DFT results

GeF2 (P212121), -4.5% biaxial strain in the (100) plane, other dimensions held by rev-vdW-DF2 (remark: doubtful) -> electron band mass 0.86 m_e
MoCr2Si6 (C222), -1.6% biaxial strain in the (001) plane by GGA-PBE -> energy relative to the unstrained structure 8.702 meV per atom, direction-averaged in-plane stress σip (positive for tension) -7.125 GPa
C3Ta2V (Immm, orthorhombic), +1.5% biaxial strain in the (100) plane by SCAN -> average DOS within approximately ±0.2 eV of the Fermi level 0.408 states/eV per atom
C6Mn8Y3 (Fmmm, orthorhombic) by GGA-PBE -> enthalpy of formation -0.17 eV atom⁻¹
BrFK2 (Amm2, orthorhombic), at 8 GPa by GGA-PBEsol -> atomic volume 21.8 Å³/atom
trigonal Te by optB88-vdW -> G_Hill 17.01 GPa, Hill-averaged Young's modulus 42.29 GPa, C11 39.13 GPa, C12 10.74 GPa, C13 25.32 GPa, C33 68.24 GPa [experiment: shear modulus 15.7 GPa (A8), Young's modulus 40 GPa (hexagonal), C11 32.57 GPa (trigonal, single crystal, 298 K), C12 9.1 GPa (single crystal), C13 24.5 GPa (single crystal), C33 71 GPa (single crystal)]
Zn2Ta2O7 (C2/m) by PW91 (remark: doubtful: it includes the strain energy of another functional's geometry) -> enthalpy of formation -2.34 eV atom⁻¹
ordered W0.5Mo0.5S2 (P-6m2, hexagonal), +2.4% uniaxial strain along [0001] by HSE06@PBE -> calculated energy band gap 1.43 eV [experiment: unstrained W0.5Mo0.5S2 (alloy, P63/mmc): band gap 1.4 eV (photoluminescence at ambient conditions)]
γ-N4Si3 (Fd-3m, cubic), +1.5% biaxial strain in the (001) plane by MACE-MPA-0 (machine-learned potential) -> energy relative to the unstrained structure 7.621 meV per atom, direction-averaged in-plane stress σip (positive for tension) 9.355 GPa
MoS2Se2W (P3m1, trigonal), +1.5% biaxial strain in the (0001) plane by GFN1-xTB (tight binding) -> atomic volume 18.6 Å³/atom
ordered InSe0.5S0.5 (P-6m2, hexagonal) by HSE06@PBE -> calculated minimum direct band gap 1.091 eV
CsRbMg2Br6 (P-6m2) by HSE06@PBE -> calculated minimum direct band gap 5.061 eV